SrHfF₆ in Cmme, no spin by r2SCAN → volume 13.6 Å³/atom; vs measured: SrHfF6 (P21/c): volume = 15.94 Å³/atom (293 K, diffraction)
Cu₂GeSiHI₃ in P3m1 by HSE06+D3 → calculated band gap 1.36 eV
GaAlS₃ in Cc by r2SCAN with the gap of HSE06, with independent particles → film's extinction coefficient k at 193 nm 1.40, film's refractive index n at 193 nm 2.94
Li3NbO4 in I-43m by r2SCAN → bulk modulus 104 GPa
PtZn₄ (130) surface in Cm by r2SCAN → surface energy 1.21 J/m2
Cu3PO4 in P-3m1 by r2SCAN+rVV10 → density 5.37 g/cm³, energy above competing phases 101 meV/atom, cohesive energy 4.69 eV/atom
Ca2BiVO6 in Cmc21 by AMSET without the carriers' screening of phonons (r2SCAN's bands fitted to HSE06's, with spin-orbit coupling) → mobility of electrons at 900 K by AMSET 0.0 cm²/(V s), peak power factor with electrons at 900 K by AMSET 0.8 μW/(cm K²), Seebeck coefficient with 10¹⁹ electrons per cm³ at 900 K by AMSET -512 μV/K, peak figure of merit with electrons at 900 K for an assumed lattice 0.07, mobility of electrons at 900 K by AMSET along the second-best axis 1 cm²/(V s), rate at which polar phonons scatter electrons in the pure crystal at 900 K 854.6 per ps
Sc₂HfB₄O in R-3m by r2SCAN → volume 10.2 Å³/atom
CaMg₂BiP in P3m1, temperature: 300, grain: 50 by Boltzmann equation in PET-MAD, on a structure that the potential relaxed and DFT didn't → mean lattice thermal conductivity at 300 K by the Boltzmann equation in a learned potential 2.74 W/(m K), lattice thermal conductivity in its best direction at 300 K by the Boltzmann equation in a learned potential 2.85 W/(m K), lattice thermal conductivity in its worst direction at 300 K by the Boltzmann equation in a learned potential 2.52 W/(m K), ratio of the best direction's lattice thermal conductivity to the worst's at 300 K by the Boltzmann equation in a learned potential 1.13, mean lattice thermal conductivity with one isotope of each element at 300 K by the Boltzmann equation in a learned potential 2.76 W/(m K), mean width of the phonons, as a share of their frequency, at 300 K by the Boltzmann equation in a learned potential 2.01 %
Na₂In₂Bi₂Sb₅As in Pm by r2SCAN's bands fitted to HSE06's (with spin-orbit coupling) → band gap of the bands used, in HSE06 with spin-orbit coupling 0.16 eV
NaCaTiV₃Co₄Sb₆ in Pm by r2SCAN → volume 19.7 Å³/atom
GeSiTe₃ in P-31m by r2SCAN+D4 → volume 29.3 Å³/atom
Cs₂PbGe in I-42d, temperature: 300 by Boltzmann equation in r2SCAN → mean lattice thermal conductivity in r2SCAN at 300 K 0.19 W/(m K), lattice thermal conductivity in its worst direction at 300 K by the Boltzmann equation in r2SCAN 0.18 W/(m K), ratio of the best direction's lattice thermal conductivity to the worst's at 300 K by the Boltzmann equation in r2SCAN 1.08, mean width of the phonons, as a share of their frequency, at 300 K by the Boltzmann equation in r2SCAN 6.82 %, share of the lattice thermal conductivity that is tunnelling between modes at 300 K by the Boltzmann equation in r2SCAN 51.03 %
Sr₂PH (011) surface in P2₁/c by r2SCAN+rVV10 → surface energy 0.74 J/m2
HoRhGe₂ (103) surface in Immm by r2SCAN → surface energy 1.24 J/m2
P2O5 in C2/c, temperature: 300, grain: 20 by r2SCAN → lattice thermal conductivity along c at 300 K by the Boltzmann equation in r2SCAN 24.69 W/(m K)